Task: estimate the hybrid DFT (HSE06) result for AlK$_2$F$_5$ (P4/mmm).
Answer: calculated least direct gap 8.71 eV

Q: What does DFT (r2SCAN) give for SnNaRb$_3$ (R$\bar{3}$m)?
A: The energy of formation is -0.07 eV/atom.

Task: estimate the r²SCAN+D4 result for IO$_2$ (Fdd2).
Answer: energy of formation -0.15 eV/atom

Task: estimate the r²SCAN+rVV10 result for Cs3MnCl5 (P63/mcm).
Answer: net moment 0.00 μB/atom

Q: What does DFT (r2SCAN) give for TlGd$_3$N (Pm$\bar{3}$m)?
A: The bulk modulus is 87 GPa.

Task: estimate the DFT (r2SCAN) result for Fe$_4$Ag$_2$Se$_2$S$_5$ (C2).
Answer: largest atomic moment 3.38 μB and lead of parallel spins over the best other order -485.4 meV per magnetic atom

Task: estimate the an optimally tuned hybrid (PBE-based) result for BeP$_2$O$_4$F$_4$ (I$\bar{4}$).
Answer: calculated excess of the least direct gap over the band gap, by the optimally tuned hybrid 0.00 eV, tuned share of exact exchange at short range 41.6 % and spread of the Wannier function that it's tuned on 2.00 Å²

Q: What does DFT (r2SCAN) give for YCo3 (Cmcm) (remark: the magnetic order is undecided)?
A: The largest atomic moment is 1.87 μB, the magnetisation is 0.83 T, the size of the spin polarisation at Fermi level is 54 % and the lead of parallel spins over the best other order is 2 meV per magnetic atom.
Measurements on YCo3 (R-3m) find an ordered moment of 0.4 μB (single crystal, for Co, polarised neutron diffraction). Measurements on YCo3 (phase not stated) find a saturation moment per atom of 0.38 μB (4.2 K, crystalline compound).

Task: estimate the hybrid DFT (HSE06) result for cotunnite-type SnCl$_2$.
Answer: calculated least direct gap 4.16 eV
Experiment gives SnCl2 (Pnma) a band gap of 3.9 eV (300 K, diffuse reflectance).

Q: What does DFT (r2SCAN) give for Gd3OsC4 (Immm)?
A: The density is 10.29 g/cm³, the energy above competing phases is 132 meV/atom, the cohesive energy is 6.60 eV/atom and the states at Fermi level is 0.39 per eV per atom.

Q: What does DFT (r2SCAN) give for ThCr2Si2-type BaCo2As2 (I4/mmm)?
A: The largest atomic moment is 1.12 μB, the magnetisation is 0.00 T, the size of the spin polarisation at Fermi level is 0.0 % and the lead of parallel spins over the best other order is -8.2 meV per magnetic atom.

Task: estimate the rev-vdW-DF2 result for In2PdI8 (C2/m, #12).
Answer: density 4.92 g/cm³ and energy above competing phases 39 meV/atom

Task: estimate the optB86b-vdW result for Rh$_4$AsTe$_7$ (R3).
Answer: density 8.62 g/cm³, energy above competing phases 27 meV/atom and states at Fermi level 0.68 per eV per atom

Task: estimate the r²SCAN+rVV10 result for Sb2SeS2 (P21).
Answer: energy of formation -0.27 eV/atom

Q: What does DD-r²SCANH with spin-orbit coupling give for Ta$_2$PbCs$_2$O$_7$ (Imm2)?
A: The excess of the least direct gap over the band gap by DD-r2SCANH is 0.63 eV.

Task: estimate the G0W0 with spin-orbit coupling result for CsLiHgS2 (I-4m2).
Answer: calculated band gap 2.70 eV